CaZn3S2Se2 [Amm2] by DFT (PBEsol) => volume 22 Å³/atom
Cd4HgS4Te [Imm2], (001)-plane biaxial strain: -1% by DFT (PBEsol) => volume 26 Å³/atom
In4AlP3Sb2 [Imm2], P = 6 GPa by HSE06 hybrid DFT => volume 26 Å³/atom
ZrCl4 [I-42m], at 8 GPa by DFT-LDA => volume 21 Å³/atom [observed: ZrCl4 (P2/c) at ambient pressure: volume = 27.82 Å³/atom (diffraction)]
BaSrTeBr2 [P2/m] by MACE-MPA-0+D3(BJ) (machine-learned potential) => volume 39 Å³/atom
half-Heusler MgPtSb [F-43m], (110)-plane biaxial strain: +1% by vdW-DF-cx => volume 21 Å³/atom
Ni3V2O8 [Cmce] by DFT (PBEsol) => volume 10 Å³/atom [observed: volume = 10.74 Å³/atom (diffraction)]
BaZrO3 [I4/mcm] by r2SCAN meta-GGA => volume 15 Å³/atom [observed: BaZrO3 (Pm-3m): volume = 14.73 Å³/atom (diffraction)]
Ba2HfSe4 [I4/mmm], (001)-plane biaxial strain: +1.5% by HSE06 hybrid DFT => volume 32 Å³/atom
BaCa2Sr3F6 [C2/m] by HSE06 hybrid DFT => volume 25 Å³/atom
CuPt-ordered InAlP2 by MACE-MPA-0 (machine-learned potential) => volume 24 Å³/atom
NiAs-type MgSe, (0001)-plane biaxial strain: +1.5% by r2SCAN meta-GGA => volume 21 Å³/atom